1. orthorhombic gallium niobate [Cmcm, orthorhombic]: TASK (remark: doubtful) electron effective mass m* 3.06 mₑ
2. tetragonal Ta4CuGa [I422, tetragonal]: DFT (PBEsol) N(E) within ~0.2 eV of E_F 0.660 states/eV per atom, G_VRH 111.1 GPa, Young's modulus (Voigt–Reuss–Hill average) 283.5 GPa, C11 324.1 GPa, C12 164.1 GPa, C13 139.8 GPa
3. orthorhombic Ta2AlCo5 [C222, orthorhombic]: optB86b-vdW net spin moment 0.2 μB per atom
4. cubic MgLuCu2 [Fm-3m, cubic]: DFT (PBEsol) E_form -0.2 eV per atom
5. tetragonal Cs3RbS2 [P-4m2, tetragonal]: HSE06 hybrid DFT theoretical lowest direct bandgap 2.864 eV
6. monoclinic AgAl7 [C2/m, monoclinic]: HISS+SOC theoretical E_g 0.0 eV
7. wurtzite silicon carbide, +0.8% uniaxial strain along [1-100]: r2SCAN meta-GGA atomic volume 10 Å³ per atom; vs experimental value: unstrained SiC (P63mc): volume = 10.34 Å³/atom (diffraction)
8. orthorhombic strontium stannate [Cmcm, orthorhombic]: HISS lowest optical phonon frequency at Γ (imaginary shown as negative) 96.84 cm^-1
9. orthorhombic Ti2VSi2Ge [Cmmm, orthorhombic]: LAK (remark: doubtful: it includes the strain energy of another functional's geometry) E_form -0.3 eV per atom
10. monoclinic Pd4AuIn [C2/m, monoclinic], at 3 GPa: vdW-DF-cx theoretical E_g 0.0 eV
11. Cu4ZnAl [C2/m], -1.5% biaxial strain in the (100) plane: DFT (PBEsol) atomic volume 12 Å³ per atom
12. rhombohedral SnHfO3 [R3m, rhombohedral], started as R3c: DFT (PBEsol) total (electronic + ionic) dielectric constant 25
13. hexagonal KNaS [P6_3/mmc, hexagonal]: DFT (PBEsol) electron effective mass m* 0.27 mₑ
14. CsFeF6 [R-3m]: MACE-MPA-0+D3(BJ) (machine-learned potential) (remark: doubtful: it relaxed to a cell whose proportions differ from the given one's by over 8%) G_VRH 12.24 GPa, Young's modulus (Voigt–Reuss–Hill average) 30.98 GPa, C11 44.47 GPa, C12 24.28 GPa, C13 8.99 GPa, C33 32.36 GPa
15. hexagonal RuCu3 [P-6m2, hexagonal]: HSE06 hybrid DFT E_form 0.2 eV per atom
16. tetragonal Mg2SnGeP4 [I-4, tetragonal]: DFT (PBEsol) total (electronic + ionic) dielectric constant 12
17. orthorhombic Pb3SiGe4 [Amm2, orthorhombic]: DFT (PBEsol) N(E) within ~0.2 eV of E_F 0.198 states/eV per atom, G_VRH 19.84 GPa, Young's modulus (Voigt–Reuss–Hill average) 52.18 GPa, Poisson's ratio from the Hill-averaged bulk and shear moduli 0.315, speed of sound (longitudinal, polycrystalline) 3.289 km s⁻¹, v_t (polycrystal) 1.710 km s⁻¹
18. Ga5N3O3 [Pmm2]: r2SCAN meta-GGA E_form -1.2 eV per atom
19. rhombohedral MgTiN2 [R-3m, rhombohedral]: DFT (PBEsol) atomic volume 10 Å³ per atom
20. orthorhombic In3AlAs2Sb2 [Fmm2, orthorhombic]: r2SCAN0 theoretical E_g 1.2 eV
21. orthorhombic Ag2GeTe2S [Cmc2_1, orthorhombic]: HSEsol atomic volume 27 Å³ per atom
22. orthorhombic NiCu [Pmma, orthorhombic]: DFT (PBEsol) E_form 0.1 eV per atom
23. cubic niobium monoxide [Pm-3m, cubic], +0.5% uniaxial strain along [111]: PET-OMat-S (machine-learned potential) lowest optical phonon frequency at Γ (imaginary shown as negative) 131.4 cm^-1
24. monoclinic AgAsO2 [P2_1/m, monoclinic]: DFT (PBEsol) ⟨ε_∞⟩ 6.856, orientationally averaged refractive index in the long-wavelength limit 2.619
25. monoclinic Sr2SnO2SeS [Cm, monoclinic], -0.5% biaxial strain in the (100) plane: HSE06 hybrid DFT theoretical E_g 3.1 eV
26. Cu2Br3Cl [Pm]: rVV10+SOC N(E) within ~0.2 eV of E_F 0.646 states/eV per atom, largest on-site spin moment 0.338 μB, maximum absolute m_orb over all atomic sites 0.012 μB
27. orthorhombic ScHf4Ti [Amm2, orthorhombic], +2.4% biaxial strain in the (100) plane: r2SCAN meta-GGA a-axis lattice constant 4.893 Å, cell parameter along the b axis 9.753 Å, c 5.633 Å, crystallographic density D_x 9.969 g/cc, average nearest-neighbor distance ⟨d_NN⟩ 3.061 Å, min. Hf–1NN distance 3.035 Å
28. PdAuIn2 [P4/mmm], on the lattice of PdNiIn2: HISS N(E) within ~0.2 eV of E_F 0.168 states/eV per atom, ⟨v_F⟩ 13.96 10⁵ m/s
29. Li4Se3S [P3m1]: MS2 E_form -1.0 eV per atom
30. orthorhombic VWO5 [Amm2, orthorhombic], on the lattice of RuWO5: r2SCAN meta-GGA (remark: without LO-TO splitting) maximum zone-center phonon frequency (no LO-TO splitting) 809 cm^-1
31. orthorhombic In2AlBN4 [Amm2, orthorhombic]: r2SCAN meta-GGA theoretical lowest direct bandgap 0.918 eV
32. rhombohedral MgIn2SnO6 [R3, rhombohedral], +0.5% uniaxial strain along [1-100]: r2SCAN meta-GGA a-axis lattice constant 5.400 Å, c 14.28 Å, crystallographic density D_x 6.497 g/cc, average nearest-neighbor distance ⟨d_NN⟩ 2.066 Å, min. O–1NN distance 2.042 Å, d_max from O to its first coordination shell 2.279 Å